Computed values

compound; space group; case; functional; remark; enthalpy of formation [eV per atom]; experimental value
ScPdZn; Cmcm; -; PBEsol; -; -0.7; -
SrPd2Sb2; P4/nmm; -; PBE; -; -0.8; -
ferroelectric orthorhombic zirconium(IV) oxide; -; -; PBEsol; -; -3.6; ZrO2 (monoclinic, P21/c): formation enthalpy = -258.5 kcal/mol, or -3.737 eV/atom (298 K)
ordered Sn₁.₂₅Ge₀.₇₅C; P3m1; -; PBEsol; -; 0.6; -
ordered Mg₀.₂Cd₀.₈O; R3̄m; -; PBE; -; -1.3; -
ScAl₅N₆; R3; -; PBE; -; -1.4; -
L21 VCo₂Sn; -; -; PBE; -; -0.1; -
ordered Na₀.₅Li₀.₅Ta₀.₅Nb₀.₅O₃; R3; -; r2SCAN; doubtful: it includes the strain energy of another functional's geometry; -2.9; -
TiVO₃; R3c; -; LDA; not the ground state; -3.0; -
RuCo₃Ni₂; Pmmm; -; LDA; doubtful: it includes the strain energy of another functional's geometry; 0.1; -
diphosphorus trisulfide; C2/m; -; PBEsol+D3; doubtful: it includes the strain energy of another functional's geometry; -0.2; P2S3 (phase not stated): formation enthalpy = -19.2 kcal/mol (relative to white phosphorus)
Mg2LiGe; F-43m; -; PBE; -; -0.1; -
zinc-blende chromium(III) phosphide; -; -; MACE-MPA-0 (machine-learned potential); -; 0.1; CrP (Pnma): formation enthalpy = -124.2 kJ/mol (298.15 K, chemical vapour transport equilibria)
ordered Cd₀.₂₅Zn₀.₇₅S₀.₆₂₅Se₀.₃₇₅; P3m1; -; LDA; doubtful: it includes the strain energy of another functional's geometry; -0.7; -
Zr₂Ni₃O₈; C2/c; -; PBE+U; -; -2.3; -
Ta₂Nb₃VN₆; P3m1; P3m1 ordered phase, 0% dissimilar pairs; r2SCAN; -; -1.3; -
CoNi3CuAl5; P4mm; -; r2SCAN; -; -0.6; -
GaAlB2N4; Amm2; -; r2SCAN; -; -0.9; -
BeB₁₂C₂; R3̄m; -; PBEsol; -; 0.0; -
PbSiP₂; P3m1; -; SevenNet-l3i5+D3(BJ) (machine-learned potential); -; 0.1; -
Ca₂LaNbO₆; P4/mmm; -; PBE; -; -2.6; -
Lu₂CdS₄ thiospinel; -; -; LAK; doubtful: it includes the strain energy of another functional's geometry; -2.0; -
CdTiBi₂; R3m; -; LAK; doubtful: it includes the strain energy of another functional's geometry; 0.4; -
Ti₄NbN₅; Immm; -; vdW-DF2; -; -1.8; -